Simulation summary

At the r2SCAN level, CeCoSb2 (space group P4/nmm) shows a V/N of 23.4 Å^3/atom. At the r2SCAN+rVV10 level, PtHI (space group Ama2) shows a V/N of 21.3 Å^3/atom. At the r2SCAN+rVV10 level, CaC2O4·3H2O (space group P-1) shows a V/N of 9.6 Å^3/atom. Measurements on CaC2O4·3H2O (P-1) find a volume of 10.11 Å³/atom (diffraction). At the r2SCAN level, ScHfTi$_2$Sb$_2$ (space group #107) shows a V/N of 20.6 Å^3/atom. At the r2SCAN+rVV10 level, BaLa$_2$Se$_4$ (space group #63) shows a V/N of 32.4 Å^3/atom. At the r2SCAN level, Ga$_3$Bi (space group #221) shows a V/N of 22.6 Å^3/atom. According to r2SCAN, Fe$_2$AuAl (space group #99) has a V/N of 13.8 Å^3/atom. According to r2SCAN, Ti$_6$GaSn (space group #200) has a V/N of 17.5 Å^3/atom. According to r2SCAN+U, Fe$_4$OF$_7$ (space group #8) has a V/N of 12.0 Å^3/atom. According to r2SCAN, Y$_4$Ni$_3$Pt (space group #6) has a V/N of 20.7 Å^3/atom. At the r2SCAN level, Ti$_2$FePtSb$_2$ (space group #122) shows a V/N of 18.3 Å^3/atom. At the r2SCAN+rVV10 level, ordered Cs$_{0.5}$K$_{0.5}$LiSe (space group #99) shows a V/N of 26.8 Å^3/atom. According to r2SCAN, HfTa2Fe3 (space group P4/mmm) has a V/N of 14.8 Å^3/atom. According to r2SCAN, Cs$_3$KAs$_2$O$_5$ (space group #8) has a V/N of 24.2 Å^3/atom. According to r2SCAN, ScMg$_4$Ag$_5$ (space group #123) has a V/N of 18.4 Å^3/atom. According to r2SCAN, LaFeHf2N4 (space group Cmcm) has a V/N of 12.7 Å^3/atom.